Simulation summary

MoCo2B4 (space group Immm) was studied in PBEsol, where its volume equals 8.0 Å³ per atom. When it is measured, the volume is 8.34 Å³/atom (diffraction). MoSTe (space group P3m1) was studied in PBE+D3(BJ), where its lattice constant a equals 3.320 Å and its lattice constant c equals 25.72 Å. Within PBE, HfTiSi8C10 (space group Cm) is found to have a volume of 11.3 Å³ per atom. Within PBE+D3, a neutral vacant Te site in Al4TeSe2S (space group P3m1) (32-atom cell, chemical potentials of the pure elements) (remark: doubtful: it includes the strain energy of another functional's geometry) is found to have a defect formation energy of 1.89 eV. Ag3TeS3Cl (space group R3m) was studied in PET-OMat-S+D3(BJ) (machine-learned potential), where its energy of formation equals -0.22 eV per atom. Within PBE, Hf3W3Bi2 (space group R32) is found to have a lattice constant a of 7.600 Å, a lattice constant c of 9.532 Å, a density of 15.72 g/cm³, a mean distance to the nearest neighbour of 2.782 Å and a mean distance from Bi to its 12 nearest neighbours of 3.032 Å. Within PW91, ZnSiO3 (space group C2/m) (remark: doubtful: it includes the strain energy of another functional's geometry) is found to have an energy of formation of -2.02 eV per atom. In experiments on ZnSiO3 (phase not stated), the formation enthalpy is -294.6 kcal/mol (298 K). Within PBEsol, the (11-20) face of wurtzite AlSb (space group P63mc) (slab thickness = 13.0 Å) is found to have a surface energy of 0.57 J/m². Within PBEsol, the (11-20) face of CuPt-ordered GaAs0.5Sb0.5 (slab thickness = 4.2 Å) is found to have a surface energy of 0.47 J/m². Within optB88-vdW, ordered GaSb0.5P0.5 (space group P-4m2) is found to have a volume of 25.6 Å³ per atom. A neutral O vacancy in delafossite AgInO2 (space group R-3m) (28-atom cell, from the pure elements) was studied in SevenNet-l3i5 (machine-learned potential), where its defect formation energy equals 3.18 eV. Within PBE, PtS2 (space group Pnnm) (remark: doubtful: it includes the strain energy of another functional's geometry) is found to have an energy of formation of -0.12 eV per atom. Experiment gives PtS2 (P-3m1) a formation enthalpy of -26 kcal/mol (298 K). Within PBEsol, a substitutional Sb atom in a sheet of P (3.12% Sb substitution) (remark: doubtful) is found to have an ionization potential of 6.07 eV. Within rSCAN, the (110) face of Fe2PtCo (space group Pmmm) (slab thickness = 4.2 Å) is found to have a net moment of 2.12 μB per atom. Cu3Al (space group Pmmn) was studied in WC, where its density of states within about 0.4 eV of the Fermi level equals 0.317 states/eV per atom. The (100) face of chalcostibite CuSbS2 (space group Pnma) (slab thickness = 15.0 Å) was studied in r2SCAN, where its surface energy equals 0.48 J/m². Within PET-OMAD-S+D3(BJ) (machine-learned potential), a sheet of HfSSe (space group P3m1) (1L nanosheet) is found to have a cleavage energy of 0.68 J/m². Within PBEsol, the (001) face of Co2NiCu2 (space group Immm) (slab thickness = 6.2 Å) is found to have a net moment of 0.90 μB per atom. Within r2SCAN+rVV10, the (111) face of Cu3Au-type MnPt3 (slab thickness = 6.7 Å) (remark: doubtful: it includes the strain energy of another functional's geometry) is found to have a surface energy of 2.15 J/m². The (11-20) face of TiTaCAl (space group R3m) (slab thickness = 6.1 Å) was studied in PBE, where its density of states within about 0.2 eV of the Fermi level equals 0.692 states/eV per atom. The (100) face of ferroelectric orthorhombic ZrO2 (slab thickness = 7.9 Å) was studied in LDA, where its ionization potential equals 7.64 eV. Hf5CN4 (space group Immm) was studied in MACE-MPA-0 (machine-learned potential), where its shear modulus (Hill average) equals 158.9 GPa, its Young's modulus (Hill average) equals 402.2 GPa and its Poisson's ratio (Hill average) equals 0.266. Within RPBE, the (11-20) face of hexagonal antiperovskite Ba3NSb (slab thickness = 15.2 Å) (remark: doubtful: it includes the strain energy of another functional's geometry) is found to have a surface energy of 0.50 J/m². Within PBE, a neutral Ti interstitial in TiSiC2 (space group P3m1) (36-atom cell, from the pure elements) (remark: doubtful: it includes the strain energy of another functional's geometry) is found to have a defect formation energy of 2.53 eV. Ti2TaVGe2Si6 (space group C2) was studied in PBE (remark: doubtful: it includes the strain energy of another functional's geometry), where its energy of formation equals -0.43 eV per atom. Within r2SCAN+rVV10, a sheet of 2H-SnS2 (number of layers: 4) is found to have a mean electron mass of 0.39 electron masses. Within PBEsol, a neutral vacant Sn site (next to 6 Te) in Sn2GeSeTe2 (space group P3m1) (24-atom supercell) is found to have a mean outward shift of the defect site's first shell of neighbours of -0.079 Å and a largest shift of a host atom of 0.317 Å. The (11-20) face of ordered Ba0.5Ca0.5F2 (space group R-3m) (slab thickness = 8.3 Å) was studied in PW91, where its ionization potential equals 6.52 eV. A neutral B interstitial in tetragonal WSi2 (space group I4/mmm) (27-atom cell, from the pure elements) was studied in PBEsol, where its defect formation energy equals 3.35 eV. Within RPBE, Sr3ZrHf2O9 (space group Cmmm) (remark: doubtful) is found to have a hole mass (harmonic mean over directions) of 1.317 m_e. A neutral vacant Si site (site 1 of 2) in ordered Ge0.25Si0.75O2 (space group Immm) (36-atom supercell) was studied in revPBE+D3(BJ) (remark: doubtful: the moment doesn't fit the electron count, so bands are partly filled on this k-mesh), where its net spin moment of the cell equals 2.363 μB and its largest spin moment on one atom equals 0.546 μB. Al substituting for Si (site 1 of 2) in HfZrSi2O8 (space group I-4m2) (1 in 6) was studied in PBE (remark: doubtful: the moment doesn't fit the electron count, so bands are partly filled on this k-mesh), where its net spin moment of the cell equals 0.762 μB and its largest spin moment on one atom equals 0.080 μB.